DFT (PBEsol) predicts that tetragonal W2NbB2 (space group P4/mbm, no. 127) has a volume per atom of 11.7 Å3/atom. DFT-LDA predicts that orthorhombic AlNbO4 (space group Cmmm, no. 65) (uniaxial strain ∥ [100]: +3%) has a volume per atom of 10.3 Å3/atom. N12 gives Na2TlInBr4 (space group P2/m) a volume per atom of 31.4 Å3/atom. r2SCAN+rVV10 predicts that tetragonal Rb2MoH4Br2 (space group I4/mmm, no. 139) has a volume per atom of 21.8 Å3/atom. r2SCAN meta-GGA gives Ga4S4TeSe (space group Imm2) a volume per atom of 25.4 Å3/atom. MEAM (force field) predicts that 4H-SiC (space group P63mc, no. 186) has a volume per atom of 10.4 Å3/atom. As measured, SiC (R3m) has a volume of 10.33 Å³/atom (diffraction). DFT (PBEsol) gives CoPd2Ni (space group P4/mmm) a volume per atom of 12.7 Å3/atom. WC gives tetragonal Ti3W2Al (space group P4/mmm, no. 123) a volume per atom of 15.8 Å3/atom. r2SCAN meta-GGA predicts that BaTl2As2 (space group R-3m) has a volume per atom of 32.1 Å3/atom. HSE06 hybrid DFT predicts that monoclinic Cd3ZnSe3Te (space group Cm, no. 8) has a volume per atom of 29.0 Å3/atom. r2SCAN meta-GGA gives stannite Cu2CdSnSe4 (space group I-42m, no. 121) (biaxial ε_∥ = -1.2%, (100) plane) a volume per atom of 24.3 Å3/atom. In experiments on unstrained Cu2CdSnSe4 (I-42m), the volume is 24.26 Å³/atom (diffraction). PET-OMat-S (machine-learned potential) gives monoclinic Rh10SnPb (space group C2/m, no. 12) (uniaxial strain ∥ [100]: +2%) a volume per atom of 15.4 Å3/atom. r2SCAN-L gives trigonal RbLiCdO2 (space group P3m1, no. 156) a volume per atom of 15.6 Å3/atom. PET-OMAD-S (machine-learned potential) gives orthorhombic CsH2I (space group Pmmn, no. 59) (biaxial ε_∥ = +1.6%, (001) plane) a volume per atom of 30.0 Å3/atom. DFT (PBEsol) predicts that hexagonal HgZn2S3 (space group P63mc, no. 186) has a volume per atom of 21.1 Å3/atom. r2SCAN meta-GGA gives tetragonal Ba2CaAl (space group P4/mmm, no. 123) a volume per atom of 44.8 Å3/atom.